Calculated properties

Task: estimate the r²SCAN result for Cd2ZnSSe2 (Cmc21) (-2.4% uniaxial strain along [100]).
Answer: calculated direct band gap 1.396 eV

Task: estimate the rev-vdW-DF2 result for NbSn2S4Se2 (P3m1, trigonal).
Answer: average volume per atom 23.0 Å³ per atom

Task: estimate the DFT-LDA result for Mg2MnSe3 (Imm2, orthorhombic) (external pressure of 4 GPa) (remark: doubtful).
Answer: hole conductivity effective mass (directional harmonic mean) 0.446 mₑ

Q: What does r²SCAN give for inverse perovskite Sc3InN (+1.2% isotropic strain within the (111) plane)?
A: The average volume per atom is 18.1 Å³ per atom.
In experiments on unstrained Sc3InN (Pm-3m), the volume is 17.60 Å³/atom (diffraction).

Task: estimate the r²SCAN result for VW4Ge3 (I4/mcm) (+1.5% biaxial strain in the (001) plane).
Answer: E(ε) − E(0) 9.186 meV/atom and avg. in-plane stress (+ = tension) 6.628 GPa

Task: estimate the OFR2 result for orthorhombic SnSe (Pnma, orthorhombic) (strained +2.25% in shear between [010] and [001]).
Answer: calculated energy band gap 0.75 eV
Measurements on unstrained SnSe (Pnma) find a band gap of 0.88 eV (polycrystal, 95% dense, UV-Vis-NIR reflectance).

Task: estimate the SOGGA result for Fe3As (Pm-3n, cubic).
Answer: average DOS within approximately ±0.2 eV of the Fermi level 0.667 states/eV per atom, DOS spin polarization near EF -32.79 %, VRH shear modulus G 93.14 GPa, aggregate Young's modulus Y (VRH) 242.1 GPa, maximum spin magnetic moment on a single atom 2.225 μB and relative energy E_rel (reference: Pm-3m structure) -82.59 meV/atom

Q: What does HSE06+D3 give for AgCN (R3m, rhombohedral) (+1% isotropic strain within the (11-20) plane)?
A: The calculated energy band gap is 4.77 eV.

Task: estimate the CHGNet 0.3.0 (machine-learned potential) result for TaMoAuAl5 (Pmm2, orthorhombic) (-0.5% isotropic strain within the (100) plane) (remark: doubtful: it relaxed to a cell whose proportions differ from the given one's by over 8%).
Answer: average volume per atom 15.8 Å³ per atom

Task: estimate the MACE-MPA-0 (machine-learned potential) result for KTlInTiCl6 (R3, rhombohedral) (+2% isotropic strain within the (11-20) plane).
Answer: E(ε) − E(0) 1.488 meV/atom and avg. in-plane stress (+ = tension) 0.367 GPa

Task: estimate the EAM (force field) result for Ni7Ag (Fm-3m) (remark: without LO-TO splitting).
Answer: highest optical phonon frequency at Γ 311 1/cm

Task: estimate the HSE12s result for Pb2RuTaO6 (P4/mmm, tetragonal).
Answer: calculated energy band gap 0.00 eV

Q: What does MACE-MPA-0 (machine-learned potential) give for Zn3N2 (C2/m, monoclinic)?
A: The formation energy from the elements is 0.18 eV atom⁻¹.
As measured, Zn3N2 (Ia-3) has a formation enthalpy of -23 kJ/mol, or -0.047 eV/atom (298 K, Kubaschewski thermochemical tables).

Q: What does r²SCAN give for MoCoGe (P63/mmc, hexagonal) (external pressure of 6 GPa)?
A: The calculated density is 9.801 g cm⁻³, the average nearest-neighbor distance ⟨dNN⟩ is 2.460 Å and the shortest interatomic distance involving Mo is 2.636 Å.

Task: estimate the optPBE-vdW result for PbAs (C2/m, monoclinic).
Answer: average volume per atom 31.9 Å³ per atom

Task: estimate the rev-vdW-DF2 result for HgF (I4/mmm, tetragonal) (external pressure of 0.5 GPa) (remark: doubtful: two programs disagree under rev-vdW-DF2).
Answer: calculated energy band gap 1.51 eV